Simulation summary

With DFT (r2SCAN), we obtain for Zr4NbMoC2N2 (Pmma, #51) a V/N of 13.6 Å³/atom. Calculations on GaSbSe (Pbam, #55) with r2SCAN+D4 yield a total magnetic moment per atom of 0.00 μB per atom. Calculations on LiAcMgN2 (lithium actinium magnesium nitride) (P2/m, #10) with DFT (r2SCAN) yield a V/N of 14.9 Å³/atom. With hybrid DFT (HSE06), we obtain for chalcopyrite CuInSe2 (I-42d) a calculated minimum vertical gap between the valence and conduction bands of 0.75 eV and a calculated Eg^SOC of 0.67 eV. Experimentally, CuInSe2 (I-42d) has a band gap of 1.01 eV (chalcopyrite, quoted experimental gap-composition relation) and a band gap of 1.02 eV (chalcopyrite, 300 K). Calculations on Sn3Sb2Te3 (R3m) with r2SCAN+rVV10 yield a crystallographic density Dx of 6.36 g/cm³, an E_compound − E_competing phases of 16 meV atom⁻¹ and a cohesive energy (E_coh) of 3.10 eV atom⁻¹. With hybrid DFT (HSE06), we obtain for Ba2PdI2 (barium palladium iodide) (P-3m1, #164) a calculated band-gap energy of 1.72 eV. Calculations on MoReO6 (P4/mmm) with DFT (r2SCAN) yield a V/N of 13.4 Å³/atom. With the study of adsorption in HSE06 (starting from r2SCAN's structures), we obtain for the (010) surface of YBiTeO6 (P2_12_12_1, #19) (slab: large) a HSE06 adsorption energy of OH of 2.17 eV. With r2SCAN+U, we obtain for elpasolite K2NaCrF6 a Wulff-averaged surface energy of 0.55 J m⁻², a percentage of total facet area from the dominant form in the equilibrium morphology of 46 %, a flatness of the minimum-surface-energy crystal shape of 1, an elongation of the equilibrium crystal shape of 1, an ECS sphericity of 0.96 and a formation energy of a 5-nanometer particle of -3.093 eV atom⁻¹. With r2SCAN+rVV10, we obtain for Rb4Mg2S5 (rubidium magnesium sulfide) (P1, #1) a percentage of total facet area from the dominant form in the equilibrium morphology of 26 % and a flatness of the minimum-surface-energy crystal shape of 1.18. Calculations on the (011) surface of Cs2(SH)(SeH) (Pm) with r2SCAN+rVV10 yield a surface energy per unit area of 0.16 J m⁻². Calculations on LiV6O7 (lithium vanadium oxide) (R-3m, #166) with DFT (r2SCAN) yield a calculated band-gap energy of 0.00 eV. With DFT (r2SCAN), we obtain for the (100) surface of NaCa11Mg32Rh16 intermetallic (P4mm, #99) a surface energy per unit area of 1.01 J m⁻². With DFT (r2SCAN), we obtain for Zn47Cr15Zr2N64 (zinc chromium zirconium nitride) (Cm, #8) a formation energy per atom of -0.31 eV atom⁻¹. With PBE0, we obtain for CsNaLiAlO3 (Ama2, #40) a V/N of 14.5 Å³/atom. With r2SCAN+rVV10, we obtain for Rb2GeCl4 (Pnma) a STH binding energy of 1.10 eV and a hole polaron level above the VBM of 2.53 eV. With DFT (r2SCAN), we obtain for Cd14TiTe16 (cadmium titanium telluride) (P-42m, #111) a formation energy per atom of -0.56 eV atom⁻¹. With r2SCAN+U, we obtain for NiF3 (nickel fluoride) (R-3, #148) a V/N of 10.7 Å³/atom. With r2SCAN+U, we obtain for Ba6La3Cu6Ta3O25 (Cmmm, #65) a shear modulus G of 81 GPa and a tensile modulus of 206 GPa. With r2SCAN+D4, we obtain for the (001) surface of Ta3Se2 (tantalum selenide) (I4/mmm, #139) a work function φ of 3.74 eV. Calculations on BaAgMnAlS4 (I-4, #82) with hybrid DFT (HSE06) yield a calculated band-gap energy of 2.57 eV. With r2SCAN+U, we obtain for CsBiWO6 (Imma) a crystallographic density Dx of 7.00 g/cm³ and an E_compound − E_competing phases of 18 meV atom⁻¹. With DFT (r2SCAN), we obtain for the (0001) surface of LaTaNi2Si2 (P-3m1) (no spin) a surface energy per unit area of 1.41 J m⁻². With r2SCAN+rVV10, we obtain for CsAc3Sb2S2 (R-3m, #166) a crystallographic density Dx of 6.31 g/cm³, an E_compound − E_competing phases of 26 meV atom⁻¹ and a cohesive energy (E_coh) of 4.82 eV atom⁻¹.